crystal	space group	case	measured	method	remark	volume [Å³/atom]
cristobalite-type germanium(IV) oxide	P41212	(001) biaxial strain, ε = +1%	unstrained GeO2 (P42/mnm): volume 9.22 Å³/atom (diffraction)	MACE-MPA-0 (machine-learned potential)	-	16.4
NaCl-type silver monochloride	-	(001) biaxial strain, ε = +1%	unstrained AgCl (Fm-3m): volume 21.33 Å³/atom (diffraction)	PBEsol+D3(BJ)	-	19.9
ordered Si1.5Ge0.5C	P3m1	at a pressure of 6 GPa	-	DFT (r2SCAN)	-	12.5
VBe12	I4/mmm	(001) biaxial strain, ε = -0.5%	-	PET-OMat-S (machine-learned potential)	-	8.2
Li2AuSn	F-43m	-	volume 16.68 Å³/atom (diffraction)	DFT-PBEsol	-	16.8
SnSiO4	R-3m	-	-	DFT (r2SCAN)	-	22.3
Pt4YLaGe4	P4mm	-	-	DFT-PBEsol	-	18.6
ordered Hf0.5Zr0.5O2	Pmmn	-	-	PET-OMat-S+D3(BJ) (machine-learned potential)	-	11.2
Ga2InLuO6	Cm	-	-	MACE-MPA-0 (machine-learned potential)	-	12.4
Lu2CdS4	Fd-3m	-	volume 23.41 Å³/atom (diffraction)	PBEsol+D3(BJ)	-	23.0
As2OSe2	P4/nmm	-	-	PBE+D3(BJ)	-	18.5
ordered In0.8Al0.2As	Cm	-	-	DFT-PBEsol	-	27.1
ordered BaHf0.25Zr0.75O3	Im-3m	-	-	PET-OMAD-S (machine-learned potential)	-	14.6
ZrO2	P42/nmc	-2.4% uniaxial strain along [001]	unstrained ZrO2 (P42/nmc): volume 11.16 Å³/atom (diffraction)	rigid-ion Morse (force field)	doubtful: this method may have relaxed the cell to another structure than the given one	10.8
SnGeSi2O8	P1	-0.75% uniaxial strain along [001]	-	DFT (r2SCAN)	-	17.7
ordered InP0.5As0.5	P-4m2	at a pressure of 2 GPa	-	DFT-PBEsol	-	26.4
Ag2Cu3Al3	C2/m	-	-	PET-OMat-S (machine-learned potential)	-	14.7
InGaPAs	Cm	-0.75% biaxial strain in the (001) plane	-	PBEsol+D3	-	23.8
ordered Sb2S1.5Se1.5	P21/m	(001) biaxial strain, ε = +0.5%	-	PET-MAD-S 1.6+D3(BJ) (machine-learned potential)	-	26.3
chalcopyrite CdSnAs2	I-42d	-	-	optB88-vdW	-	29.9
tin(II) oxide (SnO)	Pmn21	(010) biaxial strain, ε = +0.5%	unstrained SnO (P4/nmm): volume 18.13 Å³/atom (296 K, diffraction)	PBE+D3(BJ)	-	18.7
PdNi	P-6m2	spins alternating (10-10) planes	-	DFT-PBE	-	13.4
19H-carborundum	-	(10-10) biaxial strain, ε = -0.5%	unstrained SiC (P3m1): volume 10.34 Å³/atom (diffraction)	SevenNet-0 (machine-learned potential)	-	10.4
ordered Zr0.5Ti0.5O2	Cm	(001) biaxial strain, ε = +3%	-	rigid-ion Morse (force field)	doubtful	14.3
ditantalum pentoxide (Ta2O5)	Pmmn	-	Ta2O5 (Pmmm): volume 12.73 Å³/atom (diffraction)	PET-OMAD-S (machine-learned potential)	doubtful	13.8
Al8CuCoRh2Ru4	Cmmm	-	-	DFT-PBEsol	-	12.9
HfZrMo2N4	P-6m2	-2% biaxial strain in the (0001) plane	-	PET-OMat-S (machine-learned potential)	-	10.7
rock-salt sodium bromide	Fm-3m	-	volume 26.64 Å³/atom (diffraction)	DFT-PBEsol	-	26.1
Pd3Ni5Si8	Cm	+1.5% uniaxial strain along [001]	-	DFT-PBE	-	13.4
In4P2AsSb	P-4m2	at 4 GPa	-	DFT-PBE	-	27.4
Al3In	Pm-3m	-1.5% biaxial strain in the (111) plane	-	DFT-PBE	-	18.9
Nb2TaP3	Fdd2	(001) biaxial strain, ε = +0.75%	-	DFT-PBEsol	-	15.6